First-principles data

| Compound | Space group | System | Theory | Remark | Result | experiment |
|---|---|---|---|---|---|---|
| laitakarite (Bi4Se3) | - | - | r2SCAN+D3(BJ) | - | min. optical phonon freq. at Γ (imag. as negative) 23.32 cm-1 | - |
| KRhTe2 | P-3m1 | - | DFT (r2SCAN) | - | electron effective mass m* 0.28 m0 | - |
| BaPb3S4 | Cmmm | uniaxial strain ∥ [010]: +1.6%, transverse dimensions constant | DSH | - | calculated lowest direct bandgap 1.522 eV | - |
| MgYCu2Si2 | P-3m1 | - | MS-PBEl | doubtful: it includes the strain energy of another functional's geometry | formation enthalpy -0.42 eV/atom | - |
| SrAg2AlGe | Imm2 | - | PET-OMat-S (machine-learned potential) | - | Hill shear modulus 23.17 GPa; isotropic Young's modulus in the Voigt–Reuss–Hill (VRH) scheme 61.16 GPa; ν (Hill average) 0.320; vL (polycrystal) 3.812 km s⁻¹; polycrystalline transverse sound velocity 1.962 km s⁻¹; Debye characteristic temperature from elastic data 232.6 K | - |
| ordered CdSe0.5Te0.5 | R3m | uniaxial strain ∥ [0001]: +2%, transverse dimensions constant | DFT (r2SCAN) | - | mean nearest-neighbour (NN) spacing 2.724 Å; shortest center-to-vertex distance in the Se coordination polyhedron 2.679 Å; distance from selenium to the furthest atom in its first coordination sphere 2.724 Å | - |
| CaMg3Bi2N6 | P1 | - | optB86b-vdW | doubtful | hole effective mass (harmonic mean over directions) 2.725 m0 | - |
| Ge3Si11 | R3m | - | rev-vdW-DF2 | - | volume 21.0 Å^3/atom | - |
| Cs2Ga2SeTe3 | C2 | - | PBE0+SOC | - | calculated lowest direct bandgap 2.679 eV | - |
| HfMoSi2C4 | P3m1 | biaxially strained by -2% in the (0001) plane | r2SCAN+SOC | - | volume 12.0 Å^3/atom | - |
| LiIn3 | I4/mmm | - | AM05 | without LO-TO splitting | top zone-centre optical mode 244 cm-1 | - |
| In2S3 | R-3c | - | DFT (r2SCAN) | doubtful | static dielectric constant κ 18.8 | In2S3 (I41/amd): static permittivity = 13.5 |
| SrCdAsI | R-3m | - | CAM-B3LYP | doubtful: the k-mesh, or the interpolation on it, may be too coarse | calculated lowest direct bandgap 4.434 eV | - |
| PbGe2 | I41/amd | - | vdW-DF-C09 | doubtful: it includes the strain energy of another functional's geometry | formation enthalpy 0.25 eV/atom | - |
| CoS | P63/mmc | on the lattice of TaS | mBEEF | - | magnetization M 0.50 Bohr magnetons per atom | - |
| ordered AgBr0.2I0.8 | I4/mmm | keeping the Na5BrI4 lattice | hybrid DFT (HSE06) | - | calculated electronic band gap 1.98 eV | - |
| Ba2InO3F | P4/nmm | - | hybrid DFT (HSE06) | - | calculated electronic band gap 3.62 eV | band gap = 4.28 eV (powder, diffuse reflectance) |
| Ti6O | P-31m | biaxially strained by +2% in the (11-20) plane | GFN1-xTB (tight binding) | - | strain energy per atom 10.70 meV per atom; average in-plane stress (tensile positive) 4.446 GPa | - |
| W2RuNi | Pmm2 | - | PET-OMat-S (machine-learned potential) | - | min. optical phonon freq. at Γ (imag. as negative) 54.08 cm-1 | - |
| KHClI | Pm | - | DFT (r2SCAN) | - | min. optical phonon freq. at Γ (imag. as negative) 48.95 cm-1; mean high-frequency relative permittivity 2.401; static refractive index n(0) averaged over directions 1.550 | - |
| CoInSn4 | P4/mmm | - | DFT-LDA | - | density of electronic states g(E) within roughly 0.2 eV on either side of the Fermi level 0.608 states/eV per atom | - |
| rutile SnO2 | - | biaxially strained by +2% in the (100) plane | optB88-vdW | - | volume 12.6 Å^3/atom | unstrained SnO2 (P42/mnm): volume = 11.91 Å³/atom (diffraction) |
| MgMoRh2 | P4/mmm | - | DFT-LDA | - | volume 14.2 Å^3/atom | - |
| TiSn2C3 | P63mc | - | TASK | - | electron effective mass m* 0.63 m0 | - |